Computed values

formula & symmetry & case & method & remark & result & experimental value \\
\hline
Li₂Ge₃B₁₂ & P4₂/mmc & - & DFT (r2SCAN) & - & bulk modulus B0 148 GPa & - \\
TiIrSbO₆ & P4₂nm & - & DFT (r2SCAN) & - & bulk modulus B0 237 GPa & - \\
LuCu6Ta7O22 & C2 & - & DFT (r2SCAN) & - & bulk modulus B0 213 GPa & - \\
Pb₂MoO₄ & P2₁/c & temperature: 300 & Boltzmann equation in r2SCAN+U & without scattering by spins & r2SCAN+U direction-averaged lattice thermal conductivity κL at 300 K 2.46 W/m·K; r2SCAN+U BTE phonon thermal conductivity κph in the direction of poorest heat conduction at 300 K 2.03 W/m·K; lattice thermal conductivity anisotropy κ_max/κ_min at 300 K (r2SCAN+U, BTE) 1.62 & - \\
Hf₂O₃Se & P2₁ & - & r2SCAN+rVV10 & - & net spin moment 0.00 μB/atom & - \\
Ni2Ge & Pnma & (210) surface, no spin & DFT (r2SCAN) & - & surface energy σ 1.46 J/m2 & - \\
IrB & P6̄m2 & - & DFT (r2SCAN) & - & spectral width of the hyperbolic region 0.00 eV; metric chroma (C*) 4; CIELAB lightness 77; color coordinate a* 2; CIE b* 4; plasma energy (minimum over polarisation directions) 4.01 eV & - \\
RuBe₃ & Pmmn & - & DFT (r2SCAN) & - & calculated band gap Eg 0.00 eV & - \\
Be2AsN3 & Imm2 & - & hybrid DFT (HSE06) & - & calculated direct band gap 3.95 eV; calculated band gap including spin-orbit coupling 3.95 eV; volumetric mass density 4.40 g/cm3; energy relative to competing phases 37 meV per atom & - \\
TeSeO4 & P42/m & (100) surface & r2SCAN+rVV10 & perhaps lowered by a distortion & surface energy σ 0.49 J/m2 & - \\
Ti2Ta2Ga5Sb3 & P2 & element: Sb & r2SCAN+rVV10, harmonic & - & RMS displacement of Sb along one axis at 298 K (r2SCAN+rVV10) 0.068 Å & - \\
LiSc₃S₄ & R3̄m & - & r2SCAN+rVV10 & - & atomic volume 17.6 Å^3/atom & - \\
Ti3Ge & Pm-3m & - & r2SCAN+rVV10 & - & bulk modulus B0 135 GPa & - \\
La₂FeRhO₆ & P2₁/c & - & DFT (r2SCAN) & - & enthalpy of formation -2.61 eV atom⁻¹ & - \\
Rb₂MgGeO₄ & Pca2₁ & - & hybrid DFT (HSE06) & - & atomic volume 16.7 Å^3/atom & - \\
Ti₅V₂O₁₃ & P1̄ & temperature: 300 & Boltzmann equation in r2SCAN+U & without scattering by spins & r2SCAN+U direction-averaged lattice thermal conductivity κL at 300 K 5.26 W/m·K; r2SCAN+U BTE phonon thermal conductivity κph in the direction of poorest heat conduction at 300 K 4.47 W/m·K; lattice thermal conductivity anisotropy κ_max/κ_min at 300 K (r2SCAN+U, BTE) 1.34 & - \\
Mg₂SiO₄ & I4̄2d & - & DFT (r2SCAN) & - & atomic volume 11.1 Å^3/atom & Mg2SiO4 (Pnma): volume = 10.34 Å³/atom (diffraction) \\
Ag₃GaAl₄ & R3̄m & - & DFT (r2SCAN) & - & majority-minus-minority spin polarisation of the current 0.00 %; minimum directional plasma frequency 5.97 eV; ωp (maximum over directions) 7.93 eV; resistivity × mean free path (ρλ) 10.1 10⁻¹⁶ Ω m²; (ρλ)_min (best transport axis) 8.8 10⁻¹⁶ Ω m²; product of bulk resistivity and mean free path along the least favourable axis 14.4 10⁻¹⁶ Ω m² & - \\
Ti₂W₃Mo₅Re₄ (1 1 0) surface & P4/mmm & - & DFT-PBEsol & - & surface energy σ 3.30 J/m2 & - \\
KV₄O₁₀F & Cmc2₁ & temperature: 300, mass of: K, mass: 85.5 & Boltzmann equation in PET-MAD, on a structure that the potential relaxed and DFT didn't, with K's mass set to 85.5 & - & proportion of lattice thermal conductivity due to intermode tunnelling at 300 K (Boltzmann transport, ML interatomic potential, modified mass for one element) 41.00 %; MLP-BTE ratio of four-phonon to total scattering for heat-conducting modes at T = 300 K, with the mass of one atomic species altered 12.0 %; phonon mean free path at 50% cumulative lattice thermal conductivity at 300 K (BTE, machine-learning potential, one element's mass changed) 3.4 nm; lattice thermal conductivity along the a axis at 300 K from the Boltzmann transport equation using a machine learning interatomic potential, with the mass of one element altered 0.70 W/m·K; MLIP-based phonon thermal conductivity in the b direction at 300 K from Boltzmann transport theory with one element's mass artificially altered 1.62 W/m·K; phonon thermal conductivity in the c direction at 300 K from the Boltzmann transport equation using a machine-learned interatomic potential, with one element's mass altered 1.55 W/m·K & - \\
Cr₅O₁₂ & P2₁3 & - & r2SCAN+U & - & atomic volume 15.2 Å^3/atom & - \\
Pd₅BH₄ & R3̄m & - & DFT (r2SCAN) & - & enthalpy of formation -0.10 eV atom⁻¹ & - \\
HfZrN₂ & I4₁/amd & - & DFT (r2SCAN) & - & enthalpy of formation -1.91 eV atom⁻¹ & - \\
Na₃BSe₃ (101̄1) surface & P6₃/m & - & DFT (r2SCAN) & - & surface energy σ 0.25 J/m2 & - \\